DFT results

Crystal	Symmetry	System	Theory	Remark	Result	measured
COTe	R3m	-	DSH	-	calculated bandgap 5.57 eV	-
trigonal LuAgMo2O8	P-3m1, No. 164	pressure: 15 GPa	OFR2	-	calculated direct band gap 2.843 eV	LuAgMo2O8 (scheelite-type, I41/a) at ambient pressure: band gap 3.08 eV
tetragonal niobium monosulfide	I4_1md, No. 109	-	DFT (PBEsol)	-	atomic volume 15.1 Å3/atom	NbS (P-6m2): volume 15.55 Å³/atom (diffraction)
Ni7Pt2	P-62m	-	MACE-MPA-0 (machine-learned potential)	-	lowest optical phonon frequency at Γ (imaginary shown as negative) 52.61 cm⁻¹	-
tetragonal Ta2CrOs	P4/mmm, No. 123	-	vdW-DF	-	ΔE_f -0.30 eV atom⁻¹	-
InY2Al4N7	R3m	-	HSE06 hybrid DFT	-	calculated bandgap 2.49 eV	-
cubic barium aluminum niobate	Fm-3m, No. 225	-	HSE06 hybrid DFT	doubtful	electron effective mass 0.96 mₑ	-
tetragonal ditungsten boride	I4/mcm, No. 140	-	MACE-MPA-0 (machine-learned potential)	-	atomic volume 12.3 Å3/atom	volume 12.26 Å³/atom (diffraction)
orthorhombic YIn2Ga2P5	Immm, No. 71	-	DFT (PBEsol)	-	ΔE_f -0.27 eV atom⁻¹	-
YPtSiGe	Amm2	-	AM05	doubtful: it includes the strain energy of another functional's geometry	energy relative to the C2/m ordering 20.40 meV atom⁻¹	-
trigonal Na2PbMnP2O8	P-3m1, No. 164	-	SevenNet-l3i5 (machine-learned potential)	-	lowest optical phonon frequency at Γ (imaginary shown as negative) -109.5 cm⁻¹	-
rhombohedral FePt3Ni3	R3m, No. 160	-	EAM (force field)	-	lowest optical phonon frequency at Γ (imaginary shown as negative) 34.59 cm⁻¹	-
orthorhombic TaNbAsO7F	Amm2, No. 38	-	rMS-RPBEl	-	calculated bandgap 0.00 eV	-
orthorhombic Ru3CuPtNi7	Pmmm, No. 47	-	DFT (PBEsol)	-	density of states within about 0.4 eV of the Fermi energy 1.691 states/eV per atom; G_VRH 102.0 GPa; Young's modulus E in the Hill approximation 270.2 GPa; isotropic Poisson ratio (VRH) 0.325; longitudinal sound velocity v_l (polycrystalline) 5.837 km s⁻¹; transverse sound velocity v_t of the polycrystalline aggregate 2.971 km s⁻¹	-
CsKSnF6	P312	on the lattice of CsTlSnF6	DFT-LDA	-	calculated bandgap 5.30 eV	-
orthorhombic Ca2AgAuAs2	Amm2, No. 38	-	r2SCAN meta-GGA	-	ρ_calc 6.603 g/cm^3; average nearest-neighbour interatomic distance 2.776 Å; cell parameter a 7.906 Å; unit-cell edge length b 8.863 Å; cell length c 15.36 Å	-
As3N5	C2/c	at 5 GPa	HSE12	-	calculated bandgap 4.12 eV	-
monoclinic C8H6S2	P2_1/c, No. 14	under +3.6% shear between [001] and [010]	rVV10	-	strain energy E_s 0.323 meV atom⁻¹; τ 0.245 GPa	-
orthorhombic ScGa3Al2N6	C222, No. 21	-	PET-OMAD-S (machine-learned potential)	-	ΔE_f -1.05 eV atom⁻¹	-
trigonal SrZrP2O8	P-3m1, No. 164	-	MACE-MPA-0+D3(BJ) (machine-learned potential)	without LO-TO splitting	highest phonon wavenumber at q = 0 (without LO–TO splitting) 1139 cm⁻¹	-
A15 Mo3Sn	-	-	MACE-MPA-0 (machine-learned potential)	-	G_VRH 108.2 GPa; Young's modulus E in the Hill approximation 286.2 GPa; elastic modulus C11 457.1 GPa; elastic modulus C12 174.5 GPa; elastic modulus C44 90.42 GPa; isotropic Poisson ratio (VRH) 0.323	-
monoclinic RuInO4	P2_1/c, No. 14	-	SOGGA	-	density of states within about 0.4 eV of the Fermi energy 0.609 states/eV per atom; spin polarization near E_F -3.72 %; maximum site-projected spin moment 0.795 μB	-
tetragonal Zr2Co2Sn	P4/mbm, No. 127	[001] axis strained uniaxially by +3%	TPSS	-	density of states within about 0.2 eV of the Fermi energy 0.892 states/eV per atom	-
wurtzite-kesterite copper zinc silicon sulfide	-	[100] axis strained uniaxially by -1%	HSE06 hybrid DFT	-	atomic volume 18.2 Å3/atom	unstrained Cu2ZnSiS4 (Pmn21): volume 18.26 Å³/atom (296 K, diffraction)